C (Immm): theory against experiment

### Density
| source | value | notes |
|---|---|---|
| r²SCAN+rVV10 | 1.95 g/cm³ | calculated |
| HSE06+D3 | 1.94 g/cm³ | calculated |
| measured | 2.3 g/cm³ | 3D-polymerized body-centred orthorhombic, phase C, polycrystal, quenched from 13 GPa, 670 K, X-ray density |

### Volume
| source | value | notes |
|---|---|---|
| HSE06+D3 | 10.28 Å³/atom | calculated |
| r²SCAN+rVV10 | 10.25 Å³/atom | calculated |
| measured | 10.30 Å³/atom | diffraction |